Simulation summary

Within HSE06, a two-dimensional (2D) nanosheet of monoclinic HfSnS2Se2 (Pm, no. 6) (2 layers) (remark: doubtful: the gap is so narrow that the bands may be crossed or inverted) is found to have a theoretical lowest direct band-gap energy E_dir of 1.103 eV.
The (111) surface of fluorite CdF2 (Fm-3m) (6.3 Å film) was studied in PBE, where its theoretical lowest direct band-gap energy E_dir equals 3.473 eV. Measurements on bulk CdF2 (Fm-3m) find a smallest direct gap of 8.4 eV.
Within optB88-vdW, the (11-20) wurtzite cadmium telluride surface (13.8 Å film) is found to have a theoretical lowest direct band-gap energy E_dir of 1.251 eV. Measurements on CdTe (P63mc) find a band gap of 1.47 eV (film, UV-Vis absorption).
the (11-20) trigonal Ga2AlP2Sb surface (P3m1, no. 156) (4.1 Å film) was studied in HSE06, where its theoretical lowest direct band-gap energy E_dir equals 2.572 eV.
Within RPBE+D3, a thin (100)-oriented layer of gallium oxide (about 12 Å thick, with Al for the outermost Ga) is found to have a theoretical lowest direct band-gap energy E_dir of 2.453 eV.
the (11-20) rhombohedral ordered Mg0.5Cd0.5Se surface (R3m, no. 160) (8.5 Å film) was studied in HSE06, where its theoretical lowest direct band-gap energy E_dir equals 2.947 eV.
the (11-20) trigonal Al3PAs2 surface (P3m1, no. 156) (4.0 Å film) was studied in HSEsol, where its theoretical lowest direct band-gap energy E_dir equals 2.962 eV.
The (010) surface of HfO2 (Pca21) (10.0 Å film) was studied in HSE06@PBE, where its theoretical lowest direct band-gap energy E_dir equals 5.424 eV. When bulk HfO2 (monoclinic, P21/c) is measured, the smallest direct gap is 5.61 eV (powder, 300 K, diffuse reflectance).